Computed values

crystal  space group  system  theory  remark  result  experimental value
Nb3V4Sn2  P-3m1  point defect Sn_Nb[0] (next to 6 Sn and 8 V), 36-atom cell, μi = μi(pure element)  PBEsol  -  formation energy 0.01 eV  -
Mn3CuAl4  P4/mmm  -  r2SCAN  -  electronic density of states near the Fermi level (within about 0.4 eV) 0.427 states/eV per atom; near-EF spin polarization -22.23 %; largest local magnetic moment (spin contribution) 2.988 μB  -
CaFe2Si2  I4/mmm  -  r²SCAN+rVV10  -  electronic density of states near the Fermi level (within about 0.4 eV) 0.508 states/eV per atom; near-EF spin polarization 13.22 %; largest local magnetic moment (spin contribution) 2.265 μB  -
GaS  R-3m  point defect Ge_S, site fraction 1/14  HSE06  doubtful  calculated maximum bandgap in the neighbourhood of the Fermi energy 1.013 eV  GaS (3-layer polytype, R-3m): band gap = 2.55 eV (film, room-temperature photoluminescence)
xenotime-type ScPO4  -  -  MACE-MPA-0 (machine-learned potential)  -  V/N 10.9 Å^3/atom  volume = 10.43 Å³/atom (diffraction)
MnNi3Se4  P-43m  point defect S_Se, site fraction 1/16  optB86b-vdW  doubtful: it includes the strain energy of another functional's geometry  substitution energy E_sub -0.59 eV  -
SrCuSeF  P4/nmm  point defect Sb_Se, site fraction 1/8  LDA  doubtful  cell spin magnetic moment 0.270 μB; largest local magnetic moment (spin contribution) 0.034 μB  -
Ba3Fe2ZnO9  P-3m1  -  r2SCAN  -  ΔEf -2.12 eV/atom  -
MgSc4Ir2Cu  R-3m  point defect Cu_Ir[0], supercell size: 32 atoms  r2SCAN  -  average outward breathing displacement of the defect's nearest neighbours 0.020 Å; maximum atomic displacement in the host lattice 0.070 Å  -
Na2SnF6  P-31m  point defect Hg_Na, site fraction 1/6  r2SCAN  -  a 5.566 Å; length of lattice vector c 4.769 Å; ⟨dNN⟩ (dopant site, 6-fold coordination) 2.500 Å; relative change in volume per atom 5.697 %  -
Mn2TiCrTe6  R3  point defect Te_Mn[0] (next to 6 Te and 1 Ti), supercell size: 30 atoms  r2SCAN  -  average outward breathing displacement of the defect's nearest neighbours 0.176 Å; maximum atomic displacement in the host lattice 0.281 Å  -
KAuCl4  P21/c  -  r2SCAN  -  calculated maximum bandgap in the neighbourhood of the Fermi energy 2.830 eV; calculated HOMO-LUMO energy gap ΔEHL 1.657 eV  -
Ga2AlN3  Pm  neutral N vacancy (site 3 of 6), 24-atom cell  r2SCAN  -  average outward breathing displacement of the defect's nearest neighbours -0.053 Å; maximum atomic displacement in the host lattice 0.071 Å  -
SrTl3  Pm-3m  (111) surface, 14.1 Å film  optB88-vdW  -  electronic density of states near the Fermi level (within about 0.2 eV) 0.636 states/eV per atom  -
ScPd5In2  I4/mmm  point defect v_In[0], 32-atom cell, μi = μi(pure element)  HSE06  doubtful: it includes the strain energy of another functional's geometry  formation energy 1.41 eV  -
SrMn2F6  C2/m  (010) facet, 4.1 Å thick film  r²SCAN+rVV10  not the ground state  magnetic moment 1.11 μB per atom  -
CoCrP2  P21/m  (010) surface, 9.2 Å film  PBEsol  -  magnetic moment 0.15 μB per atom  -
CdZnSSe  Pmn21  -  r2SCAN  -  calculated E_gap 1.70 eV  Cd0.5Zn0.5S0.5Se0.5 (wurtzite, P63mc): band gap = 2.45 eV (film, 300 K, optical transmission)
FeSbSe  P21/c  (001) facet, 11.3 Å thick film  r2SCAN  doubtful  work function φ 4.51 eV  -
Mg3RhPt2  P-3m1  -  r²SCAN+SOC  -  calculated E_gap 0.00 eV  -
Rb2Cd2OSe2  C2/m  (010) facet, 4.3 Å thick film  HISS  -  calculated smallest valence-to-conduction band gap at the same k-point 2.546 eV  -
Ti2MnPt2CuAl2  P-4m2  point defect Si_Al, site fraction 1/8  MACE-MPA-0 (machine-learned potential)  -  substitution energy E_sub 0.61 eV  -
Ru3CoRh2Al6  Cmmm  point defect v_Al[0] (14-fold site), supercell size: 36 atoms  r2SCAN  -  average outward breathing displacement of the defect's nearest neighbours -0.023 Å; maximum atomic displacement in the host lattice 0.089 Å  -
AgZnVO4  I-4  (100) facet, 10.1 Å thick film  PET-OMat-S (machine-learned potential)  -  surface energy per unit area 0.40 J m-2  -